crystal	symmetry	system	measured	theory	remark	highest zone-center phonon [cm⁻¹]
Hf2Mn3Fe	R-3m	+2% [0001] uniaxial strain	-	DFT (PBEsol)	without LO-TO splitting	332
MgPb2S2Se	I4/mmm	at 8 GPa	-	DFT (PBEsol)	without LO-TO splitting	332
monoclinic zirconia	P2_1/c	-	highest zone-centre phonon 753 cm⁻¹ (monoclinic, powder, Raman spectroscopy)	r2SCAN meta-GGA	without LO-TO splitting	748
Cu3P (copper(I) phosphide)	Pm-3m	-	-	DFT (PBEsol)	without LO-TO splitting	456
MgCdSSe	P3m1	-	-	PET-OMat-S (machine-learned potential)	without LO-TO splitting	291
CsMnSe2	I-4m2	-	-	PET-OMat-S (machine-learned potential)	without LO-TO splitting	219
InAl4P3As2	R3m	at 4.5 GPa	-	DFT (PBEsol)	without LO-TO splitting	481
Ti3AlC	Pm-3m	-1.2% biaxial strain parallel to (001)	-	DFT (PBEsol)	without LO-TO splitting	746
CdHfO3 (cadmium hafnate)	R-3	under biaxial strain of +2.4% in the (10-10) plane, other dimensions fixed	-	HSE06 hybrid DFT	without LO-TO splitting	629
HfPtS4	P-3m1	+2% biaxial strain parallel to (0001)	-	optB88-vdW	without LO-TO splitting	324
Sn2ZnO2Cl2	C2/m	-	-	r2SCAN+rVV10	without LO-TO splitting	496
CaMgAgY	F-43m	ε = +3.6% along [110], all other strain components zero	-	DFT (PBEsol)	without LO-TO splitting	227
Mg2HgO3	P4_2/mmc	-	-	DFT (PBEsol)	without LO-TO splitting	642
NaYRuH6	F-43m	-	-	DFT (PBEsol)	without LO-TO splitting	1847
ZrTa2N	P4/nmm	-	-	HSE06 hybrid DFT	without LO-TO splitting	579
GaAl2NP2	P3m1	-	-	PET-OMAD-S (machine-learned potential)	without LO-TO splitting	567
Zr2NbTaN4	Pmm2	-	-	DFT (PBEsol)	without LO-TO splitting	668
ZnCd2Hg3Te6	P3m1	-	-	r2SCAN meta-GGA	without LO-TO splitting	179
PtPdSn4	P4/mmm	-	-	SOGGA	without LO-TO splitting	175
Ni3In2Bi	P-6m2	-	-	DFT (PBEsol)	without LO-TO splitting	230
MgO2	Pa-3	-	-	DFT (PBEsol)	without LO-TO splitting	904
WNb2C3	Amm2	-	-	DFT (PBEsol)	without LO-TO splitting	621
SrW2O6	C2/m	-0.5% biaxial strain in the (001) plane	-	r2SCAN meta-GGA	without LO-TO splitting	781
RbTlPb2Cl6	R3	-	-	PET-MAD-S 1.6 (machine-learned potential)	without LO-TO splitting	248